Computed values

| compound | space group | theory | remark | formation energy [eV per atom] | experiment |
|---|---|---|---|---|---|
| Au2InCuSb2 | R3m, #160 | PET-OMat-S (machine-learned potential) | - | 0.0 | - |
| PdInSb | P4/nmm, #129 | rSCAN | - | -0.3 | - |
| Al2SnSi3O11 | P1, #1 | HSE06+D3(BJ) | - | -2.7 | - |
| KS8 | I-4m2, #119 | GGA-PBEsol | - | -0.1 | - |
| AuInSn | Pmn21, #31 | r²SCAN | - | -0.1 | - |
| HfTiAg | P4/nmm, #129 | MS-PBEl | - | -0.1 | - |
| CdMg3ZnSTe4 | Cm, #8 | r²SCAN | - | -0.9 | - |
| NaLiSc2Te4 | I-4, #82 | GGA-PBEsol | - | -0.9 | - |
| In6P5Sb | P3m1, #156 | MS-B86bl | - | -0.2 | - |
| SrCuNiZn2 | Cmcm | r2SCAN+rVV10 | - | -0.1 | - |
| CaO | Cmcm, #63 | r²SCAN | - | -3.1 | CaO (Fm-3m): formation enthalpy -3.29 eV/atom (298 K, Kubaschewski thermochemical tables) |
| MgZnSSe | Pmm2, #25 | PET-OMat-S (machine-learned potential) | - | -1.0 | - |
| Ru3Ni3Ge2Si | P-62m, #189 | MACE-MPA-0 (machine-learned potential) | - | -0.3 | - |
| Cs2ZrCl4Br2 | C2/m, #12 | LDA | doubtful: it includes the strain energy of another functional's geometry | -2.1 | - |
| InAl3Sb2P2 | P3m1, #156 | r²SCAN | - | -0.4 | - |
| HfIrSn | F-43m, #216 | GGA-PBEsol | - | -0.7 | - |